DFT results

| Formula | Symmetry | System | Method | Remark | Result | observed |
|---|---|---|---|---|---|---|
| cubic MgCo | Fd-3m | - | r²SCAN | - | volume 15.2 Å³/atom | volume = 15.57 Å³/atom (diffraction) |
| DyCu2Al2 | I4/mmm | - | r²SCAN | - | resistivity at 300 K of a square wire 8 nm wide in r2SCAN 20.5 μΩ cm | - |
| tetragonal BiSc4O5 | I-4m2 | - | r²SCAN | - | magnetic moment 0.00 μB/atom | - |
| monoclinic AgAuICl | Cc | - | HSEsol | without LO-TO splitting | highest zone-center phonon 313 cm-1 | - |
| half-Heusler TaCoSn | - | temperature: 300 | r²SCAN | - | lattice thermal conductivity along c at 300 K by the Boltzmann equation in r2SCAN 23.22 W/(m K) | thermal conductivity = 5.7 W/(m K) (300 K, less the electrons' part) |
| monoclinic KBaTiNbO6 | Pm | - | r²SCAN | - | theoretical band gap 2.64 eV | - |
| Th3As4 | I-43d | - | HSE06 | - | theoretical least direct gap 0.74 eV | band gap = 0.43 eV (experimental value quoted from the Gmelin handbook) |
| tetragonal AgZnAuSiTe4 | I-4 | - | r²SCAN | - | shear modulus 19 GPa; Young's modulus 51 GPa | - |
| tetragonal CaBeBCN | P4/mbm | - | r²SCAN | - | volume 10.5 Å³/atom | - |
| rhombohedral TiMo2C3 | R-3m | - | r²SCAN | - | shear modulus 203 GPa; Young's modulus 505 GPa | - |
| orthorhombic Ba2LaGaTe3Se2 | Ima2 | - | r²SCAN | - | bulk modulus 35 GPa | - |
| Cd2ZnBeS4 | I-4 | - | G₀W₀@r²SCAN (with r²SCAN's spin-orbit coupling added) | - | theoretical least direct gap by G0W0 with spin-orbit coupling 3.47 eV; theoretical excess of the least direct gap over the band gap by G0W0 with spin-orbit coupling 0.00 eV | - |
| hexagonal LaNiAsO6 | P6_322 | - | r²SCAN | - | magnetic moment 0.00 μB/atom | - |
| tetragonal Cu3ZnPo4 | I-42m | - | r²SCAN+rVV10 | - | shear modulus 5 GPa; Young's modulus 13 GPa | - |
| monoclinic mercury(II) sulfide (HgS) | C2/c | (010) surface | r²SCAN | - | surface energy 0.19 J/m2 | - |
| GaSiSb | P41212 | (103) surface | r²SCAN | perhaps lowered by a distortion | surface energy 0.79 J/m2 | - |
| cubic TiOSe | P2_13 | - | r²SCAN+U | - | magnetic moment 0.00 μB/atom | - |
| orthorhombic TlRuI3 | Pnma | (101) surface | r²SCAN+rVV10 | - | surface energy 0.28 J/m2 | - |
| Hf2Ta2C2AsP | P63mc | - | r²SCAN | - | density 12.14 g/cm³; energy above competing phases 25 meV/atom; cohesive energy 7.26 eV/atom; states at Fermi level 0.159 per eV per atom | - |
| trigonal Sr2LaTi3O9 | P-3c1 | - | r²SCAN | - | formation energy -3.51 eV/atom | - |
| CsNaY3(O2)F9 | Ama2 | - | r²SCAN+rVV10 | - | volume 15.6 Å³/atom | - |
| orthorhombic InS | Pnnm | - | HSE06 | - | theoretical band gap 1.85 eV | band gap = 2.07 eV (orthorhombic, 4.2 K) |
| monoclinic Sc2SnS5 | C2/m | temperature: 300 | Boltzmann equation in PET-MAD, on a structure that the potential relaxed and DFT didn't | - | share of the lattice thermal conductivity that is tunnelling between modes at 300 K by the Boltzmann equation in a learned potential 18.65 %; share of the heat-carrying phonons' scattering that is by four-phonon collisions at 300 K by the Boltzmann equation in a learned potential 9.8 %; free path beyond which half of the heat is carried at 300 K by the Boltzmann equation in a learned potential 9.8 nm; lattice thermal conductivity along a at 300 K by the Boltzmann equation in a learned potential 2.24 W/(m K); lattice thermal conductivity along b at 300 K by the Boltzmann equation in a learned potential 1.11 W/(m K); lattice thermal conductivity along c at 300 K by the Boltzmann equation in a learned potential 1.18 W/(m K) | - |
| Ti2C | P42/mnm | - | r²SCAN | - | magnetic moment 0.00 μB/atom | - |
| Ta9Ir8AuGa2Ge7 | I-4m2 | (109) surface | r²SCAN | may be polar | surface energy 2.18 J/m2 | - |
| hexagonal ReOsB4 | P-6m2 | - | r²SCAN | - | density 12.87 g/cm³; energy above competing phases -24 meV/atom; cohesive energy 7.05 eV/atom; states at Fermi level 0.13 per eV per atom | - |
| rhombohedral Ti2MoC2N | R-3m | - | isotropic Eliashberg theory in r²SCAN | - | superconducting temperature by isotropic Eliashberg theory 1.7 K | - |
| rhombohedral GaMoF6 | R-3 | - | r²SCAN+U+rVV10 | - | formation energy -2.86 eV/atom | - |
| monoclinic ReRuOs | P2_1/m | - | r²SCAN | - | formation energy -0.09 eV/atom | - |
| KCoMn2O6 | P-31m | - | r²SCAN+U | - | density 3.77 g/cm³; energy above competing phases -46 meV/atom | - |
| rhombohedral MgIr8Al7 | R-3m | - | Ziman's formula (on r²SCAN's electron-phonon coupling, with PBEsol's spin-orbit correction) | - | rise of the phonon-limited resistivity with temperature at 300 K in r2SCAN, with any correction for spin-orbit coupling 0.406 % per K | - |
| cubic Li2PdGa | F-43m | (111) surface | r²SCAN | - | surface energy 0.77 J/m2 | - |